FeF2 (P42/mnm): calculated and measured properties

Lattice constant c: calculated: GGA-PBEsol 3.301 Å | measured: 3.31 Å (rutile); 3.308 Å (experiment column)
Bulk modulus: calculated: GGA-PBEsol 110.1 GPa; SevenNet-l3i5 (machine-learned potential) 103 GPa; MACE-MPA-0 (machine-learned potential) 103.7 GPa; r²SCAN 112.7 GPa; PET-OMat-S (machine-learned potential) 93.07 GPa | measured: 103.7 GPa (298 K, from measured elastic constants); 100 GPa; 101 GPa (rutile, ultrasonic); 99.6 GPa (rutile, isothermal, ultrasonic)
Volume: calculated: HSEsol 11.85 Å³/atom; GGA-PBEsol 11.84 Å³/atom; PBE+U 12.63 Å³/atom; r²SCAN 11.99 Å³/atom; WC 11.88 Å³/atom; MACE-MPA-0 (machine-learned potential) 12.95 Å³/atom; PET-OMat-S (machine-learned potential) 12.8 Å³/atom | measured: 12.17 Å³/atom (diffraction); 12.16 Å³/atom (diffraction)